Calculated properties

* La2CF [R-3m, no. 166]: DFT-r2SCAN volume 20 A^3/atom
* LaPd6Sb4 [P-6m2]: DFT-r2SCAN volume 20 A^3/atom
* Mg2InGa [Fm-3m]: DFT-r2SCAN volume 21 A^3/atom
* ScHfZn6 [Amm2, no. 38]: DFT-r2SCAN volume 16 A^3/atom
* BaHfS3 [R-3]: r2SCAN+rVV10 volume 26 A^3/atom
* Cs3K2IrO6 [C2/m, no. 12]: DFT-r2SCAN volume 19 A^3/atom
* Sc5Ni2 [C2/c]: DFT-r2SCAN volume 20 A^3/atom
* Fe13Ge3 [Pm-3m, no. 221]: DFT-r2SCAN volume 12 A^3/atom
* NiPt2Zn [I4/mmm, no. 139]: DFT-r2SCAN volume 14 A^3/atom
* Mg8NiAu2 [C2/m, no. 12]: DFT-r2SCAN volume 19 A^3/atom
* NaBaLaCl6 [P-31c, no. 163]: r2SCAN+rVV10 volume 32 A^3/atom
* C11H9CuN2O6P [P-1]: r2SCAN+rVV10 volume 10 A^3/atom
* Ca2TiTaO6 [C2/m, no. 12]: r2SCAN+U volume 12 A^3/atom
* Li2Ac3Tl4 [C2/m, no. 12]: DFT-r2SCAN volume 30 A^3/atom
* YHfPt [Pnma, no. 62]: DFT-r2SCAN volume 23 A^3/atom
* TaVGe [P-62m, no. 189]: DFT-r2SCAN volume 15 A^3/atom
* SeF4 [P212121]: r2SCAN+rVV10 volume 15 A^3/atom
* RbGaSn2F8 [P-1, no. 2]: r2SCAN+rVV10 volume 16 A^3/atom
* Zr4NbC4 [I4/m, no. 87]: DFT-r2SCAN volume 14 A^3/atom
* C2H5N4O3PZn [C2/c, no. 15]: r2SCAN+rVV10 volume 11 A^3/atom [experiment: volume 11.26 Å³/atom (298 K, diffraction)]
* Y5ScAl4 [P4/mmm, no. 123]: DFT-r2SCAN volume 25 A^3/atom
* Ra4PbS5 [I4, no. 79]: r2SCAN+rVV10 volume 34 A^3/atom
* Y2Fe2Sn2C [C2/m, no. 12]: DFT-r2SCAN volume 19 A^3/atom
* Hf5Ru4Zn [P4/mmm]: DFT-r2SCAN volume 17 A^3/atom
* Cs4La3CeTe8 [R-3m, no. 166]: r2SCAN+rVV10 volume 43 A^3/atom
* CuMnGaO4 [P4122]: r2SCAN+U volume 10 A^3/atom
* ordered Ba0.5Sr1.5NpN3 [C2/m, no. 12]: DFT-r2SCAN volume 18 A^3/atom
* La2NiAg2 [C2/m]: DFT-r2SCAN volume 25 A^3/atom
* LiBa2GaO4 [P21/m]: DFT-r2SCAN volume 16 A^3/atom
* Pd12Pt3Au [P4/mmm]: DFT-r2SCAN volume 15 A^3/atom
* W5Mo7 [C2/m, no. 12]: DFT-r2SCAN volume 16 A^3/atom
* C30H8F10N4 [P-1]: r2SCAN+rVV10 volume 10 A^3/atom